Calculated properties

iron cobalt boride (FeCo2B) [#62] / r²SCAN / atomic volume: 9.5 Å3/atom
Ni3Sn-type SnMn3 / r²SCAN / atomic volume: 16.5 Å3/atom [expt.: volume = 15.77 Å³/atom (diffraction)]
copper gallium oxide (Cu6GaO8) [#225] / r²SCAN / atomic volume: 12.2 Å3/atom
bismuth tungstate (Bi2WO6) [#41] / HSE06 / atomic volume: 14.1 Å3/atom [expt.: Bi2WO6 (Pca21): volume = 13.55 Å³/atom (diffraction)]
intermetallic Ta2Ru [#139] / r²SCAN / atomic volume: 16.5 Å3/atom
intermetallic Pr2Ni2Sn [#71] / r²SCAN / atomic volume: 21.8 Å3/atom
Cu2LiPSe4 [#31] / r²SCAN+rVV10 / atomic volume: 20.9 Å3/atom
BaGa2As2 [P21/c] / r²SCAN+rVV10 / atomic volume: 25.5 Å3/atom [expt.: volume = 25.62 Å³/atom (200 K, diffraction)]
rock-salt hafnium nitride / r²SCAN / atomic volume: 11.6 Å3/atom [expt.: volume = 11.53 Å³/atom (diffraction)]
sodium praseodymium telluride (NaPrTe2) [#227] / r²SCAN+rVV10 / atomic volume: 33.3 Å3/atom [expt.: volume = 33.19 Å³/atom (diffraction)]
calcium gallium nitride (Ca4Ga2N) [#141] / r²SCAN / atomic volume: 23.0 Å3/atom
Sc12Cu5In [Immm] / r²SCAN / atomic volume: 20.6 Å3/atom
cadmium zinc sulfide (CdZnS2) [#115] / HSE06 / atomic volume: 22.6 Å3/atom
copper thallium arsenide (CuTl2As) [#160] / r²SCAN / atomic volume: 26.3 Å3/atom
ZrCoBC [P4/nmm] / r²SCAN / atomic volume: 10.5 Å3/atom
potassium molybdenum selenide (KMo3Se3) [#176] / r²SCAN / atomic volume: 23.4 Å3/atom